## IBr in P21/c, #14, at 4 gigapascals
PBEsol+D3 results
remark: without LO-TO splitting
highest phonon wavenumber at q = 0 (without LO–TO splitting): 213 cm^-1

## Rh2IrSb in I4/mmm, #139
HISS results
remark: doubtful: the k-mesh, or the interpolation on it, may be too coarse; without LO-TO splitting
highest phonon wavenumber at q = 0 (without LO–TO splitting): 222 cm^-1

## Al5P4Sb in Imm2, #44
DFT-r2SCAN results
remark: without LO-TO splitting
highest phonon wavenumber at q = 0 (without LO–TO splitting): 445 cm^-1

## D019 WCo3, -3% (0001) biaxial strain, out-of-plane dimension fixed
DFT-HSE06 results
remark: doubtful; without LO-TO splitting
highest phonon wavenumber at q = 0 (without LO–TO splitting): 374 cm^-1

## MgCdHgSnO4 in Cm, #8
PET-OMat-S (machine-learned potential) results
remark: without LO-TO splitting
highest phonon wavenumber at q = 0 (without LO–TO splitting): 545 cm^-1

## L21 MnRh2Al
DFT-r2SCAN results
remark: without LO-TO splitting
highest phonon wavenumber at q = 0 (without LO–TO splitting): 298 cm^-1

## SrLaAsS in R3m, #160
DFT-PBEsol results
remark: without LO-TO splitting
highest phonon wavenumber at q = 0 (without LO–TO splitting): 205 cm^-1

## Rb3TeF in Pm-3m, #221, +3% (001) biaxial strain
PET-OMAD-S (machine-learned potential) results
remark: without LO-TO splitting
highest phonon wavenumber at q = 0 (without LO–TO splitting): 201 cm^-1

## LaHfNbO6 in P-31c, -0.5% biaxial strain in the (0001) plane
DFT-PBEsol results
remark: without LO-TO splitting
highest phonon wavenumber at q = 0 (without LO–TO splitting): 712 cm^-1

## W3Mo3Al2C4 in P-3m1, #164
DFT-PBEsol results
remark: without LO-TO splitting
highest phonon wavenumber at q = 0 (without LO–TO splitting): 662 cm^-1

## Mo2C in R-3m, #166
DFT-HSE06 results
remark: without LO-TO splitting
highest phonon wavenumber at q = 0 (without LO–TO splitting): 664 cm^-1

## In2O3 in P63/mmc
SevenNet-l3i5 (machine-learned potential) results
remark: without LO-TO splitting
highest phonon wavenumber at q = 0 (without LO–TO splitting): 566 cm^-1
experiment: In2O3 (cubic bixbyite, Ia-3): highest zone-centre phonon = 636.2 cm⁻¹ (single crystal, 10 K, Raman spectroscopy)

## YTi2N3 in I4/mmm, #139, keeping the YZr2N3 lattice
DFT-PBEsol results
remark: without LO-TO splitting
highest phonon wavenumber at q = 0 (without LO–TO splitting): 524 cm^-1

## BaLa2SnO6 in R3
DFT-HSE06 results
remark: without LO-TO splitting
highest phonon wavenumber at q = 0 (without LO–TO splitting): 574 cm^-1

## TeSnO4 in P213, #198
DFT-PBEsol results
remark: without LO-TO splitting
highest phonon wavenumber at q = 0 (without LO–TO splitting): 748 cm^-1

## Ti2PdFeZn2In2 in P-4m2
PET-OMat-S (machine-learned potential) results
remark: without LO-TO splitting
highest phonon wavenumber at q = 0 (without LO–TO splitting): 246 cm^-1